Calculated properties

compound, symmetry, system, theory, remark, result, measured
CdIn2Se4, I-42m, -, r²SCAN+rVV10, -, atomic volume 28 Å³/atom, -
PdSi29N40, P1, -, r2SCAN meta-GGA, the magnetic order is undecided, maximum local moment m_max 0.63 μB; saturation magnetization 0.03 T; energetic preference for ferromagnetism over the lowest-lying alternative ordering 0.0 meV per magnetic atom, -
CdRe2Ti3, P4/mmm, -, r2SCAN meta-GGA, -, mass per unit volume 10.67 g/cm3; decomposition energy (negative if stable) 1 meV/atom; crystal binding energy relative to isolated atoms 5.39 eV per atom; total DOS at the Fermi energy 0.71 per eV per atom, -
In(IO3)2(OH)·H2O, P-1, -, DD-r²SCANH with spin-orbit coupling, -, offset of the lowest direct gap above the band gap computed with DD-r²SCANH 0.21 eV, -
B2 IrSc (110) surface, Pm-3m, -, r2SCAN meta-GGA, -, electron work function 4.2 eV, -
NiNb2P (001) surface, P2_1/m, NM calculation, r2SCAN meta-GGA, -, electron work function 3.0 eV, -
(H3O)4HfIrF12, P-1, -, HSE06 hybrid DFT, -, calculated band gap 2.4 eV, -
CuSiPSe, R3m, -, r²SCAN+rVV10, -, atomic volume 19 Å³/atom, -
Hf3N4, Cmcm, -, r2SCAN meta-GGA, -, calculated band gap 0.3 eV, "Hf3N4 (I-43d): band gap = 1.8 eV (at an unstated temperature, by x-ray absorption and emission)"
InHf2N (20-21) surface, P6_3/mmc, -, r2SCAN meta-GGA, -, specific surface energy 1.6 J/m^2, -
Bi2Ba3O, Pbam, NM calculation, r2SCAN meta-GGA, -, mass per unit volume 6.53 g/cm3; crystal binding energy relative to isolated atoms 3.91 eV per atom, -
Pd2Si (11-21) surface, P-62m, -, RPBE, -, H adsorption energy (RPBE) -0.22 eV; *OH adsorption energy ΔE from RPBE -0.46 eV; ΔE_H* − ΔE_OH* from RPBE 0.24 eV, -
Cd2AgTlSe4, I-42m, -, QSGW, -, QSGW direct band gap 1.00 eV, -
Cu2GeTe2Se, Cmc2_1, -, r2SCAN meta-GGA, -, atomic volume 25 Å³/atom, -
Pb2Zr6O, P4/mnc, -, r2SCAN meta-GGA, -, atomic volume 21 Å³/atom, -
Ga3Sr3N5, P-1, -, r²SCAN+rVV10, -, lowest hole effective mass in any crystal direction 0.73 m_0; maximum eigenvalue of the hole effective-mass tensor 10.22 m_0; absolute VBM offset between spin channels 0.00 eV; energy separation between the highest and second-highest valence bands at the VBM k-point 0.22 eV, -
V4Al2O9, C2/c, -, r²SCAN+U, the magnetic order is undecided, net spin moment 0.0 Bohr magnetons per atom, -
Ir2CaSr3O9, P2_1/c, -, r2SCAN meta-GGA, -, shear modulus 63 GPa; Young's modulus E 166 GPa, -
Al2MgPo4, P-3m1, -, r²SCAN+rVV10, -, ΔE_f -0.4 eV per atom, -
PtFe4, I4/m, -, r2SCAN meta-GGA, -, net spin moment 2.4 Bohr magnetons per atom, -
Ti3Si2, P4/mbm, (001) surface, RPBE, "on the Ti side of (001), with the saddle 2.80 eV below the gas", RPBE energy barrier for dissociative chemisorption of N2(g) 0.00 eV, -
SnInS3, P-31m, -, r²SCAN+rVV10, -, ΔE_f -0.5 eV per atom, -
N3SO2F, Cc, -, HSE06 hybrid DFT, -, calculated band gap 6.1 eV, -
InY2Ge2 (010) surface, Cmmm, -, r2SCAN meta-GGA, -, electron work function 4.1 eV, -